{"compound": "C3 Ge5 Pb1 Si7", "space_group": "R3m, rhombohedral", "system": "at 4 gigapascals", "method": "GFN1-xTB (tight binding)", "density of states within about 0.4 eV of the Fermi energy [states/eV per atom]": 0.103}
{"compound": "LaFBr2", "space_group": "R3m", "system": "on the lattice of LaFI2", "method": "r2SCAN+D3(BJ)", "remark": "doubtful: two programs disagree under rev-vdW-DF2", "computed minimum direct band gap [eV]": 4.356}
{"compound": "TaW5Ti", "space_group": "Fmm2", "method": "DFT-PBEsol", "volume per atom [Å³/atom]": 15.9}
{"compound": "C18H14O2Se2", "space_group": "P-1", "system": "at 4 GPa", "method": "HSE06+D3(BJ)", "computed minimum direct band gap [eV]": 1.293}
{"compound": "Ba1 La1 Pt1", "space_group": "P4/nmm, tetragonal", "method": "DFT-HSE06", "computed band-gap energy [eV]": 0.00}
{"compound": "BaSr2MgTe4", "space_group": "P2/m", "method": "DFT-r2SCAN", "remark": "without LO-TO splitting", "highest phonon wavenumber at q = 0 (without LO–TO splitting) [1/cm]": 170}
{"compound": "Co2 Ni4 Pd1 Pt1", "space_group": "P-4m2, tetragonal", "method": "SevenNet-l3i5 (machine-learned potential)", "volume per atom [Å³/atom]": 12.1}
{"compound": "C7H10O5", "space_group": "P21", "system": "at 3 GPa", "method": "HSE06+D3(BJ)", "computed band-gap energy [eV]": 6.17}
{"compound": "Co7 Sn1", "space_group": "Fm-3m, cubic", "method": "DFT-r2SCAN", "net magnetization [μB per atom]": 1.46}
{"compound": "S1 Se7 V4", "space_group": "P3m1, trigonal", "system": "ISPIN = 1", "method": "optB88-vdW", "density of states within about 0.4 eV of the Fermi energy [states/eV per atom]": 0.685}
{"compound": "Pb1 Y1 Zn1", "space_group": "P63/mmc, hexagonal", "system": "-1.5% (11-20) biaxial strain", "method": "DFT-PBEsol", "volume per atom [Å³/atom]": 22.8}
{"compound": "Al4 Ba1 O7", "space_group": "C2/c, monoclinic", "method": "WC", "computed minimum direct band gap [eV]": 3.735}
{"compound": "Co1 Si2 Ta2", "space_group": "P4/mbm, tetragonal", "method": "TM", "E_f [eV/atom]": -0.60}
{"compound": "SnZnSe2", "system": "sheet", "method": "DFT-r2SCAN", "remark": "doubtful", "VBM depth below vacuum [eV]": 5.51}
{"compound": "chalcopyrite CuInTe2", "system": "+1% (001) biaxial strain", "method": "CHGNet 0.3.0 (machine-learned potential)", "volume per atom [Å³/atom]": 31.2, "experimental value": "unstrained CuInTe2 (I-42d): volume = 29.33 Å³/atom (diffraction)"}
{"compound": "MnS2", "space_group": "P63mc", "method": "optPBE-vdW", "net magnetization [μB per atom]": 0.99}